Computed values

BaAuSn, (11-20) film, about 12 Å thick, with Si for the outermost Sn | PBEsol | work function 3.16 eV
Sr6AgPt [R-3] | SG4 (remark: doubtful: it includes the strain energy of another functional's geometry) | Sr3Pt–Sr3Ag mixing energy (R-3c endmembers as reference) -11.59 meV/atom
NiPtNb2 [#139], V_Nb⁰ center, 36-site supercell | MS-B86bl | D(E) averaged from about 0.4 eV below to about 0.4 eV above EF 0.786 states/eV per atom
La4HF3Cl8 [#44] | DD-r2SCANH+SOC | calculated energy band gap 7.02 eV
HfAl3 [Fmmm] | LAK | calculated energy band gap 0.00 eV [experiment: HfAl3 (I4/mmm): band gap = 0 eV (metallic, no gap)]
AlNbO4 [P21212] | HSEsol | calculated energy band gap 3.79 eV
ScLaO3 [#187] | HSE06 | cell length a 5.961 Å | c-axis length 3.003 Å | crystal density 4.166 g/cm^3 | mean nearest-neighbour (NN) spacing 2.217 Å | shortest interatomic contact 2.170 Å [experiment: ScLaO3 (perovskite, Pnma): density = 5.786 g/cm³ (from unit-cell volume)]
Mo5Nb3 [#229], V_Mo⁰ center (next to 2 Mo and 6 Nb), 32-atom host supercell, Nb-rich regime | HSE06 (remark: doubtful: it includes the strain energy of another functional's geometry) | ΔEf 3.52 eV
β′-Mg9Si5, Mo_Mg center (11-fold site), 1 in every 18 substituted | PBEsol | energy of substitution 1.35 eV
Cu2BeBr4(1 0 0) [#121], 8.4 Å thin film | sX-LDA | IP 7.68 eV
Nb4GeC2Sb [P-6m2], Si substituting for Ge, 1 in 4 | r2SCAN+rVV10 | energy of substitution 0.05 eV
1T-TaS2 [#164], two-dimensional structure, 5 monolayers | rev-vdW-DF2 | cleavage energy 0.44 J m-2
ordered HgS0.25Se0.5Te0.25 [#121] | r2SCAN | cell length a 6.221 Å | c-axis length 12.40 Å
CdCu2GeSSe3(0 1 0) [#8], 4.0 Å thin film | HSE06 | surface energy γ 0.37 J m-2
CaLa2CSn [#10], In_Sn center, 1 in every 6 substituted | LDA | D(E) averaged from about 0.4 eV below to about 0.4 eV above EF 0.536 states/eV per atom
red lead (Pb3O4), Zr_Pb center (6-fold site), 1 in every 12 substituted | LDA (remark: doubtful: it includes the strain energy of another functional's geometry) | energy of substitution -7.66 eV
Ni2Pt7 [#162], Co_Ni center, 1 in every 6 substituted | PBEsol | D(E) averaged from about 0.4 eV below to about 0.4 eV above EF 1.400 states/eV per atom | spin polarization around the Fermi energy -30.44 % | total magnetization of the cell 10.85 μB | largest single-site spin moment (m_max) 2.131 μB
SnCd7S2Se6 [#8] | r2SCAN (remark: doubtful: the k-points may have missed a band edge, or a crossing of bands) | calculated ε(lowest unoccupied) − ε(highest occupied) 0.000 eV
CuGa2AsTe2, (100) film, about 10 Å thick (on the ordered crystal's own axes), with P for the outermost As | HSE06 | calculated minimum direct band gap 0.421 eV
Cd4SSe2Te [Pma2], neutral Te-on-Se antisite (site 1 of 2), 32-atom cell, from the pure elements | r2SCAN | ΔEf 0.51 eV
Pd9MnCa2 [#123], V_Pd⁰ center (site 1 of 4), 24-atom simulation cell, with respect to the elemental phases | SOGGA11 (remark: doubtful: it includes the strain energy of another functional's geometry) | ΔEf 1.06 eV
ordered GaTeBr0.5I0.5 [#8], Te_I⁰ center, 36-atom simulation cell, with respect to the elemental phases | r2SCAN+D3(BJ) | ΔEf 1.74 eV
CrPd4 [I4/m], (001) surface, 3.9 Å film | HSEsol (remark: not the ground state; doubtful: it includes the strain energy of another functional's geometry) | surface energy γ 1.71 J m-2
VWZr2C4(11-20) [#160], 6.3 Å thin film | PBEsol | D(E) averaged from about 0.2 eV below to about 0.2 eV above EF 0.452 states/eV per atom
SrTaF7 [P21/m] | PBEsol | mean atomic volume 13.1 Å³ per atom
fergusonite NbLaO4 [#15] | HSE06 | cell length a 7.393 Å | cell length b 11.57 Å | c-axis length 5.235 Å [experiment: a = 7.358, b = 11.538, c = 5.213 Å (single crystal, single-crystal X-ray diffraction, on the paper's own axes)]
BiSnBa2O6 [#225], As_Sn center, 1 in every 4 substituted | HSE06 (remark: doubtful) | energy of substitution 0.49 eV
ordered GeS0.2Se0.6Te0.2(11-20) [#160], 7.9 Å thin film | HSE06 | surface energy γ 0.17 J m-2
Ca4Cu [Pm-3m] | r2SCAN | cell length a 5.703 Å
CoRu3Sc2 [#166], Ni_Co center, 1 in every 4 substituted | r2SCAN | energy of substitution -0.26 eV
CuPdSrGe2 [#119] | PET-OMAD-S (machine-learned potential) | softest optical mode frequency at q = 0 (negative if unstable) 53.77 cm^-1
Ir2O2F3 [C2/c], (110) surface, 8.7 Å film | r2SCAN+D3(BJ) | work function 5.72 eV